DFT results

crystal; space group; system; theory; result; experiment
Ge2 Pd6 Si1; #189; +3.6% biaxial strain in (0001), no Poisson relaxation; PET-MAD-S 1.6 (machine-learned potential); "energy relative to the unstrained cell 39.53 meV/atom; mean in-plane stress, positive in tension 10.97 GPa"; -
La1 Rb1 S2; #166; biaxially strained by -2% in the (0001) plane; PBEsol; calculated band gap 2.46 eV; La1 Rb1 S2 (R-3m): band gap = 3.84 eV (doped, band edge in photoluminescence excitation)
Ga3AlAs4; Pm; -2% biaxial strain in the (001) plane; HSE06@PBE; calculated band gap 1.52 eV; Ga0.75Al0.25As (alloy, F-43m): band gap = 1.81 eV (film, 300 K, direct, reflectivity)
Cr1 Na1 S4 Te1; #10; -4.5% uniaxial deformation along [010]; PBE; "longest distance from S to its first shell of neighbours 2.950 Å; mean transverse strain 1.058 %"; -
HfNbTi2O8; Pmmm; -; PBEsol; formation energy -3.13 eV per atom; -
O6 Pb1 Sr2 Zr1; #99; -; PBE; volume 15.3 Å³ per atom; -
Bi3 Ni4 Sb1; #187; -1.5% uniaxial deformation along [1-100]; PBEsol; "density of states within about 0.2 eV of the Fermi level 0.616 states/eV per atom; energy relative to the unstrained cell 1.322 meV/atom; uniaxial stress, positive in tension -1.503 GPa"; -
Hf1 S1 Se1; #156; biaxially strained by -1.5% in the (0001) plane; r²SCAN; calculated band gap 0.40 eV; -
Cr1 Mn4 O8 Sb1; #5; -; r²SCAN; magnetic moment 0.00 μB per atom; -
B3 C1 Ti4; #6; biaxially strained by +2.4% in the (001) plane; PBE; volume 10.6 Å³ per atom; -
Hf1 O8 Zr3; #115; biaxially strained by +1.6% in the (110) plane; PBEsol; "lattice constant a 3.597 Å; lattice constant c 10.50 Å; density 7.092 g/cm³; mean distance to the nearest neighbour 2.071 Å; shortest distance from Zr to its first shell of neighbours 2.072 Å; longest distance from Zr to its first shell of neighbours 2.073 Å"; -
rock-salt SnSb; #225; -; PBEsol; "density of states within about 0.2 eV of the Fermi level 0.454 states/eV per atom; mean Fermi velocity 13.33 10⁵ m/s; shear modulus (Hill average) 28.52 GPa; Young's modulus (Hill average) 73.82 GPa; elastic constant C11 139.3 GPa; elastic constant C12 20.01 GPa"; -
Sn2SiGeS4Se4; C2; -; LDA; calculated smallest direct gap 1.704 eV; -
C2 Hf3 N2 V1; #160; -; r²SCAN; formation energy -1.40 eV per atom; -
NaBe2BO3F2; R32; -; HSE06@PBE; calculated smallest direct gap 7.394 eV; -
Co1 Ni1 Si4; #166; -; optB88-vdW; density of states within about 0.4 eV of the Fermi level 0.207 states/eV per atom; -